{"formula": "CsPbBr3", "sg": "Amm2", "xc": "HSE06@PBE", "calculated smallest direct gap [eV]": 2.239}
{"formula": "InAl5N6", "sg": "Cm", "case": "-1% uniaxial strain along [100]", "xc": "DFT-PBEsol", "longest distance from N to its first shell of neighbours [Å]": 2.141, "mean transverse strain [%]": 0.271}
{"formula": "cubic Al1 Ni1", "sg": "P213, No. 198", "xc": "DFT-PBE", "volume [Å³ per atom]": 12.4, "experiment": "Al1 Ni1 (Pm-3m): volume 11.96 Å³/atom (diffraction)"}
{"formula": "tetragonal Au1 Cl6 Cs2 Na1", "sg": "I4/mmm, No. 139", "case": "at 3 GPa", "xc": "DFT-PBE", "calculated smallest direct gap [eV]": 0.795}
{"formula": "trigonal Ge5 Si1", "sg": "P3m1, No. 156", "case": "(0001) biaxial strain, ε = -1%", "xc": "GFN1-xTB (tight binding)", "remark": "doubtful: the gap is so narrow that the bands may be crossed or inverted", "calculated smallest direct gap [eV]": 0.317}
{"formula": "orthorhombic In1 N8 Sc6 Y1", "sg": "Pmm2, No. 25", "case": "(001) biaxial strain, ε = +0.75%", "xc": "DFT-PBE", "lattice constant a [Å]": 3.273, "lattice constant b [Å]": 4.642, "lattice constant c [Å]": 12.93, "density [g/cm³]": 4.948, "mean distance to the nearest neighbour [Å]": 2.264, "shortest distance from Sc to its first shell of neighbours [Å]": 2.225}
{"formula": "orthorhombic ordered WS1.5Se0.5", "sg": "Pmm2, No. 25", "xc": "GFN1-xTB (tight binding)", "lowest optical phonon at the zone centre (negative if imaginary) [cm⁻¹]": 22.96}
{"formula": "orthorhombic Hf3 O4 Si1", "sg": "Imm2, No. 44", "xc": "DFT-r2SCAN", "density of states within about 0.2 eV of the Fermi level [states/eV per atom]": 0.373}
{"formula": "tetragonal Nb1 O6 Sn2 Ti1", "sg": "P4/mmm, No. 123", "xc": "DFT (LDA)", "remark": "doubtful: it includes the strain energy of another functional's geometry", "energy of formation [eV per atom]": -2.41}
{"formula": "YScN2", "sg": "P4/mmm", "case": "+1% uniaxial strain along [110]", "xc": "SevenNet-0 (machine-learned potential)", "remark": "without LO-TO splitting", "top optical phonon [cm⁻¹]": 501}
{"formula": "rhombohedral ordered Si0.5Ge0.5", "sg": "R3m, No. 160", "case": "(0001) biaxial strain, ε = +1.6%", "xc": "GFN1-xTB (tight binding)", "lowest optical phonon at the zone centre (negative if imaginary) [cm⁻¹]": 74.71}
{"formula": "hexagonal B1 In2 N3", "sg": "P63mc, No. 186", "xc": "DFT-r2SCAN", "mean electron mass [electron masses]": 0.11}
{"formula": "MnFe2CoB2", "sg": "Cm", "xc": "SevenNet-0 (machine-learned potential)", "volume [Å³ per atom]": 8.9}
{"formula": "ordered Ge0.5Sn0.5I2", "case": "sheet", "xc": "DFT-PBE", "electron affinity [eV]": 3.96}
{"formula": "tetragonal ordered Cd0.8Hg0.2Se", "sg": "I-4m2, No. 119", "case": "(100) biaxial strain, ε = +3%", "xc": "DFT (LDA)", "volume [Å³ per atom]": 28.8}
{"formula": "WMo4", "sg": "Fmmm", "case": "+2% biaxial strain in the (001) plane", "xc": "DFT-PBE", "density of states within about 0.2 eV of the Fermi level [states/eV per atom]": 0.615, "energy relative to the unstrained cell [meV/atom]": 16.37, "mean in-plane stress, positive in tension [GPa]": 8.121}
{"formula": "SnGePCl", "case": "sheet, +1.5% biaxial strain in its plane", "xc": "rev-vdW-DF2", "electron affinity [eV]": 4.71}
{"formula": "rhombohedral Ca1 La2 O6 Sn1", "sg": "R-3, No. 148", "case": "at 3 GPa", "xc": "PET-OMat-S (machine-learned potential)", "volume [Å³ per atom]": 14.6}
{"formula": "cubic Ag2O", "sg": "Pn-3m, No. 224", "case": "(110) biaxial strain, ε = +0.8%", "xc": "DFT-PBEsol", "energy relative to the unstrained cell [meV/atom]": -0.062, "mean in-plane stress, positive in tension [GPa]": -0.068}
{"formula": "tetragonal Ca2 O6 Pb1 Zr1", "sg": "P4/mmm, No. 123", "xc": "DFT-PBEsol", "remark": "doubtful", "hole mass (harmonic mean over directions) [m_e]": 1.253}
{"formula": "cubic Fe1 Pt1", "sg": "Pm-3m, No. 221", "xc": "DFT (LDA)", "remark": "not the ground state", "volume [Å³ per atom]": 13.2, "experiment": "Fe1 Pt1 (P4/mmm): volume 13.70 Å³/atom (diffraction)"}
{"formula": "rhombohedral ordered LuGa0.5Al0.5O3", "sg": "R3, No. 146", "xc": "MACE-MPA-0 (machine-learned potential)", "elastic constant C44 [GPa]": 74.69}
{"formula": "tetragonal ordered Ba0.5Ca0.5SnO3", "sg": "P4/mmm, No. 123", "xc": "DFT-PBE", "mean electron mass [electron masses]": 0.17}
{"formula": "tetragonal Al7 Ni1 Pt2 Ru4", "sg": "P4mm, No. 99", "case": "uniaxial strain ∥ [110]: +2.4%, transverse dimensions constant", "xc": "DFT-r2SCAN", "mean distance to the nearest neighbour [Å]": 2.551, "shortest distance from Ru to its first shell of neighbours [Å]": 2.521, "longest distance from Ru to its first shell of neighbours [Å]": 3.057}